| compound | symmetry | case | functional | remark | result | observed |
|---|---|---|---|---|---|---|
| SrAu<sub>2</sub>Al<sub>2</sub> | I4/mmm | - | DFT (r2SCAN) | - | cell volume per atom 21.7 Å3/atom | - |
| Hg3TiMoO2F8 | P1, #1 | - | DFT (r2SCAN) | - | computed Kane energy at the minimum direct band gap 1.44 eV | - |
| LiB<sub>6</sub>C | Amm2 | - | DFT (r2SCAN) | - | computed E<sub>g</sub>^dir 1.55 eV | - |
| lithium zinc thiophosphate | I-4 | - | hybrid DFT (HSE06) | - | computed band gap 3.69 eV | optical gap = 3.38 eV (at an unstated temperature) |
| barium cyanamide | R-3c | - | hybrid DFT (HSE06) | - | computed E<sub>g</sub>^dir 3.28 eV | - |
| beryllium fluoride | I-43m | - | r²SCAN+rVV10 | - | ε<sub>s</sub> 2.5 | - |
| La<sub>2</sub>SeF<sub>4</sub> | R-3m | - | DFT (r2SCAN) | - | cell volume per atom 16.8 Å3/atom | - |
| CsHgSbSe<sub>3</sub> | Cmc2<sub>1</sub> | - | hybrid DFT (HSE06) | - | computed E<sub>g</sub>^dir 1.84 eV | CsHgSbSe3 (Cmcm): band gap = 1.6 eV (powder, diffuse reflectance) |
| K<sub>4</sub>MgMoN<sub>4</sub> | I222 | gap: HSE06, wavelength: 589, thickness: 500 | PBEsol with independent particles and HSE06's gap, where absorption reaches 1 per μm | by direct transitions alone, 0.11 eV above the indirect gap | photon energy at α = 1 × 10⁴ cm⁻¹ 3.21 eV | - |
| NaSbBr3F | P-1 | - | DFT (r2SCAN) | - | cell volume per atom 28.1 Å3/atom | - |
| Nb<sub>3</sub>Rh<sub>4</sub>Pd<sub>2</sub>B<sub>6</sub> | P1 | - | DFT (r2SCAN) | - | heat of formation -0.52 eV/atom | - |
| calcium thioaluminate | I-4 | compare: structure | PBEsol against the same structure | - | ΔE (PBEsol) with respect to the trial's reported lower-lying structure 54 meV atom⁻¹ | - |
| NiRuP<sub>4</sub> | P2<sub>1</sub> | - | r²SCAN, of the electrons alone, at long wavelengths | - | refractive index n 5.359; birefringence δ 0.459 | - |
| Sb<sub>3</sub>S<sub>4</sub>Cl | P2<sub>1</sub> | - | r²SCAN+rVV10 | - | net spin moment 0.00 μB per atom | - |
| N-niobium pentoxide | - | - | DFT (r2SCAN) | - | cell volume per atom 14.1 Å3/atom | Nb2O5 (C2/c): volume = 11.91 Å³/atom (diffraction) |
| ThRuBN | P4/nmm | - | PBEsol, quasi-harmonic to first order | - | direction-averaged linear CTE at 300 K from PBEsol 6.2 ×10⁻⁶ K⁻¹; average linear thermal expansion coefficient from 300 to 1000 K calculated with PBEsol 7.1 ×10⁻⁶ K⁻¹; average Grüneisen parameter at 300 K (PBEsol) 1.63; thermal pressure coefficient αK_T at 300 K (PBEsol) 4.11 MPa/K | - |
| Cs2NaBiBr6 | I4/m | - | hybrid DFT (HSE06) | - | computed E<sub>g</sub>^dir 4.17 eV; computed E<sub>g</sub> (with SOC) 3.13 eV | - |
| Zn4BeO5 | I-4 | - | hybrid DFT (HSE06) | - | computed E<sub>g</sub>^dir 3.20 eV | - |
| LiPbO(OH) | P4/nmm | - | rev-vdW-DF2 | - | ρ<sub>calc</sub> 6.76 g/cm3; energy relative to competing phases -1 meV atom⁻¹ | - |
| NaCd4P3 | R-3m | temperature: 300 | PET-OMAD, anharmonic (SCPH), static frequency at 300 K (on a structure that the potential relaxed and DFT didn't) | - | static SCPH frequency of the lowest zone-center optical mode at 300 K using an MLIP 40 cm-1 | - |
| CaSb<sub>2</sub>Se<sub>2</sub>S<sub>2</sub> | R-3m | - | r²SCAN+rVV10 | - | hole effective mass in the heaviest direction 0.50 m₀; VB1–VB2 splitting at the VBM 1.69 eV; smallest vertical gap to the next band up among states near the conduction band edge 0.28 eV; minimum splitting between the top two valence bands near the VBM 1.05 eV; largest effective mass of either carrier type along any direction 0.75 m₀ | - |
| ordered Sr<sub>0.5</sub>Ca<sub>0.5</sub>Au | Fm-3m | - | DFT (r2SCAN) | - | spectral width of the hyperbolic region 0.00 eV; CIELAB chroma 25; CIE L* 69; red–green coordinate a* 21; b* value 13; plasma energy (minimum over polarisation directions) 6.12 eV | - |
| rubidium hydride | Pm-3m | carriers: holes | PBEsol, with the gap widened to HSE06's | - | ion-clamped dielectric constant (E<sub>g</sub> increased to the HSE06 value) 3.0; total (electronic + ionic) dielectric constant with the gap shifted to that of HSE06 12.8 | - |
| CaHTeI | Pmn21 | - | G0W0 with spin-orbit coupling | - | computed band gap 4.89 eV | - |